Simulation summary

Calculations on jacobsite (manganese ferrite) with r²SCAN+D3 (remark: D3 may have made this false) yield a compression modulus of 174 GPa. In experiments on it, the bulk modulus is 185 GPa (spinel).
Calculations on spinel zinc thiochromite with revPBE yield a compression modulus of 80 GPa. In the lab, it shows a bulk modulus of 96 GPa (300 K, synchrotron powder XRD in a diamond anvil cell with helium).
With rev-vdW-DF2, we obtain for monoclinic sodium nickel oxide a compression modulus of 118 GPa. In experiments on it, the bulk modulus is 119.6 GPa (monoclinic Jahn-Teller distorted layered, 290 K, high-pressure neutron powder diffraction).
With SCAN, we obtain for rocksalt lanthanum monosulfide a compression modulus of 86 GPa. As measured, LaS (Fm-3m) has a bulk modulus of 89 GPa (powder, synchrotron X-ray diffraction in a diamond anvil cell).